| Crystal | Symmetry | System | expt. | Functional | Remark | Volume [Å³ per atom] |
|---|---|---|---|---|---|---|
| CsNaAsH | P3m1 | - | - | PBEsol | - | 27.8 |
| Sn$_{2}$Sb$_{2}$Te$_{3}$Se$_{2}$ | Cm, no. 8 | - | - | LDA | - | 30.0 |
| Cd$_{2}$MgSe$_{2}$Te | Cm, no. 8 | - | - | PET-OMat-S (machine-learned potential) | - | 30.9 |
| LiMg2Hf3Ir6 | Immm | - | - | PBEsol | - | 15.5 |
| CdCaC$_{2}$N$_{4}$ | R$\bar{3}$m, no. 166 | (1,1) superlattice | - | r2SCAN | - | 13.9 |
| Ni$_{7}$Au | Fm$\bar{3}$m, no. 225 | - | - | r2SCAN | - | 11.5 |
| AuAg$_{2}$Pt$_{3}$Ca$_{3}$Sr$_{3}$ | C2, no. 5 | - | - | N12 | - | 25.9 |
| ZnHg$_{2}$Cd$_{2}$S$_{5}$ | I$\bar{4}$m2, no. 119 | (001) biaxial strain, ε = -1.5% | - | r2SCAN | - | 24.1 |
| Sc4PAsBi2 | P2/m | at 0.5 GPa | - | PBEsol | - | 22.1 |
| MoSTe | R3m, no. 160 | (0001) biaxial strain, ε = +2% | - | r2SCAN+D3(BJ) | - | 21.7 |
| FeLaGe | I4$_{1}$md, no. 109 | - | - | HSE06 | not the ground state | 23.5 |
| LaCuSn | F-43m | - | - | PBEsol | - | 24.5 |
| RuSr$_{2}$H$_{6}$ | Fm$\bar{3}$m, no. 225 | (001) biaxial strain, ε = +2% | unstrained RuSr2H6 (Fm-3m): volume 12.19 Å³/atom (diffraction) | r2SCAN | - | 12.5 |
| Sn2Ge5Si | P3m1 | -3% uniaxial strain along [0001] | - | r2SCAN | - | 25.0 |
| ZnSnSeTe | Pm, no. 6 | - | - | r2SCAN | - | 30.8 |
| Ni$_{2}$Pt$_{2}$V | C2/m, no. 12 | - | - | PBEsol | - | 12.7 |